DFT results

Within DFT (PBE), Ag9 Au1 In2 (Cmmm, orthorhombic) (at 3 GPa) is found to have an atomic volume of 18 Å³/atom. Within AM05, Ga1 N1 (P6$_{3}$/mmc, hexagonal) is found to have an atomic volume of 11 Å³/atom. In experiments on Ga1 N1 (P63mc), the volume is 11.52 Å³/atom (diffraction). Ge1 N8 Si5 (Pm, monoclinic) (+1% equibiaxial strain in (001)) was studied in GFN1-xTB (tight binding), where its atomic volume equals 12 Å³/atom. O4 Si1 Zr1 (Cmmm, orthorhombic) was studied in DFT (r2SCAN), where its atomic volume equals 10 Å³/atom. In the lab, O4 Si1 Zr1 (I41/amd) shows a volume of 10.91 Å³/atom (diffraction).